AlIn3Sb3N (space group R3m) | MS2 (remark: doubtful: it includes the strain energy of another functional's geometry) | formation energy 0.05 eV/atom
LaRhSn (space group P-62m) | r2SCAN (remark: doubtful: it includes the strain energy of another functional's geometry) | formation energy -0.94 eV/atom
Al4Sb3Bi (space group Pmm2) | PBE+D3(BJ) (remark: doubtful: it includes the strain energy of another functional's geometry) | formation energy -0.03 eV/atom
Mg3Si2GeP6 (space group P31m) | PBEsol | formation energy -0.18 eV/atom
Nb2Mo2Se6TeS (space group P3m1, trigonal) | LDA | formation energy -0.80 eV/atom
HfTiO4 (space group P-421m, tetragonal) | LDA | formation energy -3.68 eV/atom [observed: HfTiO4 (orthorhombic alpha-PbO2 type, disordered, Pbcn): formation enthalpy -2034 kJ/mol (powder, 298 K, oxide-melt solution calorimetry with tabulated oxide enthalpies)]
CrTiHfN3 (space group Imm2, orthorhombic) | optB88-vdW (remark: doubtful: it includes the strain energy of another functional's geometry) | formation energy -1.70 eV/atom
HfZr3Ge4Si4 (space group C222, orthorhombic) | PET-OMat-S (machine-learned potential) | formation energy -0.52 eV/atom